Computed values

Crystal  Symmetry  System  experimental value  Theory  Remark  Result
MgSnSb2  I-42d  (110) surface, 9.2 Å film  -  HSE  -  computed direct gap Eg,dir 1.205 eV
monoclinic AsNb2Ni  P2_1/m  -  -  SevenNet-0 (machine-learned potential)  -  ΔHf -0.5 eV per atom
monoclinic As6Ga6InSb  Cm  In(Ga) (q = 0) (site 1 of 6), 42-atom host supercell, chemical potentials taken from the elemental phases  -  DFT-LDA  doubtful: it includes the strain energy of another functional's geometry  energy of formation 0.4 eV
cubic Ba2O6SbSc  Fm-3m  P(O), on 1 of 24 sublattice sites  -  r²SCAN  -  substitutional energy 8.0 eV
orthorhombic Cs2Te3  Cmc2_1  -  -  HSE06@PBE  -  computed electronic band gap 1.1 eV
monoclinic EuIn4(110) slab  C2/m  8.8 Å thick  -  r²SCAN  -  workfunction 3.6 eV
TaWN  P31m  (10-10) surface, 13.5 Å film  -  optB88-vdW  -  workfunction 4.5 eV
hexagonal Ba4O9Ta2  P6_3/m  P(O) (4-fold site), on 1 of 18 sublattice sites  -  GW (G0W0 from r2SCAN)  -  computed largest energy gap near the Fermi level 2.283 eV; computed energy gap between occupied and unoccupied states 1.996 eV
orthorhombic distrontium cuprate (Sr2CuO3)  Immm  Re(Sr), on 1 of 10 sublattice sites  -  GGA-PBEsol  -  substitutional energy 4.3 eV
β-zirconium monosilicide(100) slab  Cmcm  11.2 Å thick  -  HISS  -  workfunction 4.0 eV
monoclinic Cd5HgSe4Te2  Cm  V(Se) (q = 0) (site 1 of 4), 36-atom host supercell, chemical potentials taken from the elemental phases  -  GGA-PBEsol  -  energy of formation 2.5 eV
rhombohedral Cd2SSe  R3m  Se(S) (q = 0) (site 1 of 4), 48-atom host supercell  -  HSE  -  computed largest energy gap near the Fermi level 1.552 eV; computed energy gap between occupied and unoccupied states 1.552 eV
chalcopyrite silver gallium sulfide  -  In(Ga), on 1 of 8 sublattice sites  undoped AgGaS2 (I-42d): band gap 2.64 eV (optical absorption edge)  HSE  -  computed largest energy gap near the Fermi level 2.124 eV; computed energy gap between occupied and unoccupied states 2.124 eV
Ga5P3As2  Imm2  (100) surface, 5.9 Å film  -  r²SCAN  -  ionization potential (IP) 5.5 eV
orthorhombic BaGaZn(010) slab  Pnma  7.3 Å thick  -  GGA-PBEsol  -  workfunction 2.9 eV
orthorhombic CaPb2Te3  Immm  -  -  HSE12  -  computed direct gap Eg,dir 2.047 eV
monoclinic Bi4Ni3PtTi3  Cm  -  -  HSE  -  computed electronic band gap 0.5 eV
Hf2Ta3  -  (001) thin film, ≈9-Å-thick layer, film plane {433} in the underlying cubic frame, outermost Hf exchanged for Sc  -  r²SCAN  -  mean density of states in a window of roughly ±0.2 eV centred on EF 1.059 states/eV per atom
BaZnP  C2/m  (100) surface, 11.4 Å film  -  HSE  -  computed electronic band gap 0.6 eV
tetragonal PtRh4Ta5(110) slab  P4/mmm  8.0 Å thick  -  HSE  -  workfunction 4.5 eV
tetragonal AlTi2Zn(110) slab  P4/mmm  5.9 Å thick  -  DFT-LDA  -  computed electronic band gap 0.0 eV
orthorhombic Ta2Ti2Zn  Fmmm  -  -  SOGGA  -  computed electronic band gap 0.0 eV
trigonal Bi2O6Sr  P-31m  Ru(Bi), on 1 of 6 sublattice sites  -  AM05  -  substitutional energy -0.2 eV
monoclinic Al3Ga4N3P4  Cm  V(Al) (q = 0) (next to 1 N), 42-atom host supercell  -  r²SCAN  doubtful  net magnetic moment of the simulation cell (spin only) 0.156 Bohr magnetons; maximum local spin moment 0.032 Bohr magnetons
ScPtSn  P63mc  (10-10) surface, 7.8 Å film  -  r2SCAN+SOC  -  mean density of states in a window of roughly ±0.2 eV centred on EF 0.730 states/eV per atom
ScPdCu  Cmcm  neutral Pd-on-Cu antisite, 36-atom cell, from the pure elements  -  HSE  doubtful: it includes the strain energy of another functional's geometry  energy of formation -0.9 eV
triclinic CdGe2O5(010) slab  P-1  9.9 Å thick  -  r2SCAN+D3(BJ)-ATM  -  electron affinity χ 4.9 eV
tetragonal O4Sn2Ti  P4_2/mbc  Ta(Ti), on 1 of 4 sublattice sites  -  DD-RSH-CAM  -  computed energy gap between occupied and unoccupied states 1.928 eV; net magnetic moment of the simulation cell (spin only) 1 Bohr magnetons; maximum local spin moment 0.730 Bohr magnetons
cubic Cs2F6GaRb  Fm-3m  Rb(Cs) (q = 0), 40-atom host supercell, chemical potentials taken from the elemental phases  -  PBEsol+D3  doubtful: it includes the strain energy of another functional's geometry  energy of formation 0.2 eV
orthorhombic BiHO6Se2  Cmc2_1  -  -  HLE16  -  average ε∞ 3.130; isotropically averaged refractive index n(λ → ∞) 1.769
CuAlCl4  Pna21  -  CuAlCl4 (P-42c): optical gap 4.3 eV (powder, diffuse reflectance edge)  GGA-PBEsol  -  computed largest energy gap near the Fermi level 2.691 eV; computed energy gap between occupied and unoccupied states 2.691 eV
zinc-blende MgSe  F-43m  Cr substituting for Mg, 1 in 27  -  r²SCAN  -  net magnetic moment of the simulation cell (spin only) 4 Bohr magnetons; maximum local spin moment 3.671 Bohr magnetons